Simulation summary

PbNb10Si (C2/m) / DFT (r2SCAN) / ΔHf: -0.06 eV atom⁻¹
CdLiCsS2 (I-4m2) / MACE-MPA-0+D3(BJ) (machine-learned potential) / GH: 15.02 GPa / polycrystalline Young's modulus (Hill): 37.17 GPa / elastic stiffness constant C11: 52.58 GPa / elastic stiffness constant C12: 11.31 GPa / elastic stiffness constant C13: 13.28 GPa / elastic stiffness constant C33: 34.36 GPa
Zn2Cd2S3Se (Amm2) / DFT (LDA) / directionally averaged hole effective mass (harmonic mean): 0.253 m_e
VBiO4 (I41/a), fixed InVO4 cell / DFT (r2SCAN) / lowest zone-center optical phonon frequency (negative if imaginary): 77.74 cm⁻¹
B5N3PAs (Imm2), ε_biax = +4.5% in the (100) plane, all other strains zero / revTPSS (remark: doubtful: the gap is so narrow that the bands may be crossed or inverted) / calculated lowest direct bandgap: 0.255 eV
C4S6 (P21/c) / BEEF-vdW (remark: doubtful: it relaxed to a cell whose proportions differ from the given one's by over 8%) / cell volume per atom: 23.0 Å³ per atom [lab value: volume 19.03 Å³/atom (293 K, diffraction)]
Bi3AuCo (P21/m), (001) plane strained biaxially by -1% / DFT (r2SCAN) (remark: without LO-TO splitting) / ω_max(Γ): 239 cm⁻¹
Zr2CuGe (P4/mmm) / hybrid DFT (HSE06) / ΔHf: -0.44 eV atom⁻¹
orthorhombic CuGeO3 (Pmma), -1% biaxial strain in the (001) plane / r2SCAN+D3(BJ) (remark: not the ground state) / maximum local spin moment: 0.712 μB / strain energy: 1.401 meV/atom / half-trace of the in-plane stress tensor (compression negative): -1.932 GPa
Mo3TaHf2 (P4mm) / DFT (r2SCAN) / density of states within about 0.2 eV of the Fermi energy: 0.965 states/eV per atom / free-carrier plasma energy averaged over all directions: 5.341 eV / in-plane Drude plasma frequency: 6.077 eV / intraband plasma energy for polarisation parallel to the c axis: 3.426 eV / ρ × λ (directional average): 8.191 10⁻¹⁶ Ω m² / ρλ figure of merit for basal-plane transport: 6.309 10⁻¹⁶ Ω m²
Bi3S3O2 (I4/mmm) / PET-OMAD-S+D3(BJ) (machine-learned potential) / cell volume per atom: 19.6 Å³ per atom [lab value: volume 20.31 Å³/atom (diffraction)]
In6P3AsSb2 (P3m1) / DFT-PBEsol (remark: without LO-TO splitting) / ω_max(Γ): 308 cm⁻¹
Cd5MgS6 (Cm) / DFT (r2SCAN) / calculated lowest direct bandgap: 1.890 eV
SnTi2 (I4/mmm), shear strain of +2.4% between the [001] and [100] directions / DFT (LDA) / density of states within about 0.2 eV of the Fermi energy: 1.007 states/eV per atom / average band velocity magnitude at EF: 1.957 10⁵ m/s / strain energy: 3.066 meV/atom / shear stress σs: 2.381 GPa
GeSi3 (Pmma), ε = +2% along [100], all other strain components zero / SevenNet-l3i5 (machine-learned potential) / strain energy: 3.906 meV/atom / longitudinal stress in uniaxial tension (+) or compression (−): 2.904 GPa
Pt2MoW (P4/mmm), fixed WMoRh2 cell / DFT (r2SCAN) (remark: without LO-TO splitting) / ω_max(Γ): 246 cm⁻¹